DFT results

Task: estimate the r2SCAN result for a (100)-oriented surface of sigma-AlTa<sub>2</sub>.
Answer: surface energy σ 2.58 J/m²

Q: What does r²SCAN+U give for α-MnMoO<sub>4</sub>?
A: The volume is 14.4 Å^3/atom.
In the lab, it shows a volume of 14.23 Å³/atom (diffraction).

Q: What does HSE06 give for chalcopyrite As<sub>2</sub>CdSi (#122)?
A: The minimum vertical separation between the two lowest conduction bands near the CBM (HSE06, up to 5 eV) is 0.14 eV.

Q: What does r2SCAN give for Mo<sub>2</sub>NbO<sub>6</sub> (#136)?
A: The volume is 11.5 Å^3/atom.

Q: What does r2SCAN give for Zr4NbN4 (I4/m)?
A: The modulus of rigidity (G) is 139 GPa and the E-modulus is 349 GPa.

Task: estimate the DD-r²SCANH with spin-orbit coupling result for tetragonal BaO<sub>3</sub>Ti.
Answer: theoretical energy gap 3.77 eV
When it is measured, the band gap is 3.3 eV (perovskite, approximate).

Task: estimate the r²SCAN+rVV10 result for CaNi<sub>3</sub>Zn<sub>2</sub> (#65).
Answer: B<sub>0</sub> 117 GPa

Q: What does HSE06 give for BaO<sub>7</sub>Sr<sub>2</sub>Ti<sub>2</sub> (#139)?
A: The theoretical energy gap is 3.35 eV.

Task: estimate the r²SCAN, from the optical spectrum result for CoMn<sub>3</sub>Si<sub>4</sub> (#146).
Answer: free-carrier plasma frequency ω<sub>p</sub> 1.96 eV

Task: estimate the HSE06+D3 result for Sb<sub>2</sub>SnTe<sub>4</sub> (#166).
Answer: theoretical energy gap 0.22 eV

Task: estimate the r2SCAN result for Cd<sub>5</sub>OS<sub>4</sub> (#119).
Answer: modulus of rigidity (G) 16 GPa and E-modulus 45 GPa

Q: What does perturbation theory (r²SCAN) give for tetragonal MgTl₂SiTe₄ (I4̄2m)?
A: The electronic contribution to the dielectric constant as entered in AMSET is 9.3.

Q: What does strained cells' levels (r²SCAN, without spin-orbit coupling) give for hexagonal delafossite CuO<sub>2</sub>Sc (temperature: 300, bands: hse06, carriers: holes, doping: 19)?
A: The hole deformation potential Ξ<sub>h</sub> is 0.7 eV.

Q: What does r2SCAN give for Ca<sub>8</sub>N<sub>5</sub> (#12)?
A: The volume is 20.6 Å^3/atom.

Q: What does r2SCAN give for Pt<sub>3</sub>Y<sub>5</sub> (#193)?
A: The volumetric mass density is 8.93 g/cm3, the energy above the convex hull of competing phases is 41 meV atom⁻¹, the cohesion energy is 5.76 eV atom⁻¹ and the density of states at the Fermi level is 0.90 per eV per atom.

Task: estimate the r²SCAN+rVV10 result for Sr2Sc2(B2O5)(BO3)2 (P-1).
Answer: B<sub>0</sub> 117 GPa